DFT results

| Crystal | Symmetry | System | experiment | Theory | Theoretical direct band gap [eV] |
|---|---|---|---|---|---|
| rhombohedral aluminum carbide(10-11) surface | R-3m | film thickness 8.7 Å | - | PBE | 1.770 |
| chalcopyrite zinc tin antimonide(110) surface | - | film thickness 4.4 Å | bulk ZnSnSb2 (I-42d): band gap = 0.4 eV | HSEsol | 1.355 |
| barium selenite(010) surface | P2$_1$/m | film thickness 5.6 Å | - | PBE | 4.443 |
| InGa$_2$As$_3$(100) surface | Imm2 | film thickness 4.1 Å | - | r²SCAN+D3(BJ)-ATM | 1.998 |
| ordered ZnS$_{0.5}$Se$_{0.5}$(11-20) surface | P3m1 | film thickness 7.9 Å | - | HSE06@PBE | 3.308 |
| GeSe$_2$O$_6$ | P2$_1$/c | - | band gap = 5.27 eV (powder, optical diffuse reflectance) | GLLB-SC | 6.456 |
| ZnSnAsSb | R3m | (11-20) surface, 8.5 Å film | - | rev-vdW-DF2 | 0.544 |
| wurtzite gallium arsenide | - | - | GaAs (cubic, F-43m): band gap = 1.4 eV (298 K) | HSE06@PBE | 1.213 |
| InAs | - | (110) film, about 9 Å thick | - | RPBE+D3(BJ) | 0.949 |
| ordered In$_{0.5}$Ga$_{0.5}$Se | R3m | free-standing 2D crystal, 4 ML | - | PBEsol+D3(BJ) | 0.602 |
| ordered Hf$_{0.5}$Zr$_{0.5}$O$_2$(100) surface | Pmmn | film thickness 7.1 Å | - | rev-vdW-DF2 | 3.549 |
| GaVC2 | R3m | (11-20) surface, 8.2 Å film | - | PBEsol | 0.717 |
| aragonite-type strontium carbonate(001) surface | - | film thickness 16.8 Å | - | HSE06@PBE | 5.240 |
| ordered AlP$_{0.2}$As$_{0.8}$(100) surface | I-4m2 | film thickness 6.0 Å | - | HSE06 | 1.133 |
| zinc-blende indium antimonide(110) surface | - | film thickness 4.6 Å | bulk InSb (ZnS type, F-43m): band gap = 0.17 eV (298 K) | PBE | 1.357 |
| matlockite-type PbFBr(100) surface | - | film thickness 10.4 Å | - | HSE06@PBE | 3.805 |